DFT results

crystal  space group  system  expt.  theory  bulk modulus B0 [GPa]
Cu2O  Pn-3m  -  bulk modulus 105 GPa  GGA-PBEsol  131
Al2GaInSb4  Pm  -  -  MACE-MPA-0 (machine-learned potential)  48
Sn3SeTe2  P-3m1  -  -  GGA-PBEsol  50
Zn2CdMg3O6  P3m1  -  -  MACE-MPA-0 (machine-learned potential)  111
Sn4GeC3  P-43m  -  -  GGA-PBE  90
HfSe2  Pa-3  -  -  rev-vdW-DF2  90
GaB3Sb4  Amm2  -  -  r²SCAN  84
Al10TaNb  P312  -  -  PET-OMat-S (machine-learned potential)  107
GaP  F-43m  on the lattice of GaAs  unstrained GaP (F-43m): bulk modulus 88.7 GPa  GGA-PBE  41
NiPdCo2  P2_1/m  -  -  MACE-MPA-0 (machine-learned potential)  185
LiCuSi  P-62m  -  -  GGA-PBEsol  86
galena (PbS)  -  -  bulk modulus 62 GPa (cubic, 293 K, polycrystal average from single-crystal data)  PET-OMAD-S (machine-learned potential)  53